Calculated properties

HSE predicts that Mg substituting for Ge in GeSb2Te4 in R3m (1 in 4) has a computed largest energy gap near the Fermi level of 0.386 eV and a computed energy gap between occupied and unoccupied states of 0.386 eV.
HSE gives Na-site K (K_Na) (4-fold site) in Na10SrSn12 in I-43m (1 in 20) a computed largest energy gap near the Fermi level of 1.050 eV and a computed energy gap between occupied and unoccupied states of 1.050 eV.
HSE gives a neutral S antisite on the Sb site (S_Sb) (site 3 of 3) in SbS in P-3m1 (36-atom cell) a computed largest energy gap near the Fermi level of 0.339 eV and a computed energy gap between occupied and unoccupied states of 0.000 eV.
r²SCAN+rVV10 gives Ga-site Co (Co_Ga) in wurtzite GaN in P6_3mc (1 in 18) (remark: doubtful: the run may have ended in a false, metastable or unconverged electronic or spin state) a computed largest energy gap near the Fermi level of 1.395 eV and a computed energy gap between occupied and unoccupied states of 0.000 eV. When undoped GaN (wurtzite, P63mc) is measured, the band gap is 3.4 eV (at Γ).
PBEsol+D3(BJ) predicts that Cd2Zn3S2Se3 in Imm2 has a computed largest energy gap near the Fermi level of 0.851 eV and a computed energy gap between occupied and unoccupied states of 0.851 eV.
r²SCAN gives Ga-site Ti (Ti_Ga) in AgCd2GaS4 in Pmn2_1 (1 in 4) (remark: doubtful) a computed largest energy gap near the Fermi level of 1.503 eV. Experimentally, undoped AgCd2GaS4 (Pmn21) has a band gap of 2.28 eV (single crystal, 297 K, optical absorption edge).
HSE predicts that K2AuSb in Cmcm has a computed largest energy gap near the Fermi level of 1.454 eV and a computed energy gap between occupied and unoccupied states of 1.454 eV.
DFT-LDA gives a neutral Zn vacancy (site 3 of 4) in Mg3Zn4S7 in Cm (42-atom cell) (remark: doubtful: the moment doesn't fit the electron count, so bands are partly filled on this k-mesh) a computed largest energy gap near the Fermi level of 2.421 eV and a computed energy gap between occupied and unoccupied states of 0.000 eV.
PBE0 predicts that a neutral vacant Te site (Va_Te) (site 6 of 10) in Ge2Bi2Te5 in P1 (36-atom cell) (remark: doubtful) has a computed largest energy gap near the Fermi level of 1.266 eV and a computed energy gap between occupied and unoccupied states of 1.266 eV.
SCAN+rVV10 gives In5Ga2P5As2 in Cm a computed largest energy gap near the Fermi level of 0.359 eV and a computed energy gap between occupied and unoccupied states of 0.359 eV.
HSE gives a neutral Pt vacancy (site 2 of 3) in Pt2AgSe4 in P2/m (28-atom cell) a computed largest energy gap near the Fermi level of 0.363 eV and a computed energy gap between occupied and unoccupied states of 0.000 eV.
HSE gives MgLaCuP2 in P3m1 a computed largest energy gap near the Fermi level of 1.062 eV and a computed energy gap between occupied and unoccupied states of 1.062 eV.
DD-PBE0 predicts that Tl2MoO4 in C2 has a computed largest energy gap near the Fermi level of 4.728 eV and a computed energy gap between occupied and unoccupied states of 4.728 eV.
RS-DDH gives GaAl3As4 in P3m1 a computed largest energy gap near the Fermi level of 1.791 eV and a computed energy gap between occupied and unoccupied states of 1.791 eV. Experimentally, Ga0.25Al0.75As (alloy, F-43m) has a band gap of 2.0 eV (300 K, indirect, Schottky barrier photoresponse).
B1WC predicts that Sc7NiI12 in R-3 (remark: doubtful) has a computed largest energy gap near the Fermi level of 1.086 eV.
GGA-PBEsol predicts that a neutral vacant S site (Va_S) in HgS in P4_2/mnm (32-atom cell) has a computed largest energy gap near the Fermi level of 0.492 eV and a computed energy gap between occupied and unoccupied states of 0.492 eV. Experimentally, undoped HgS (P3221) has a band gap of 2.27 eV (roughly, an optical gap, at an unstated temperature).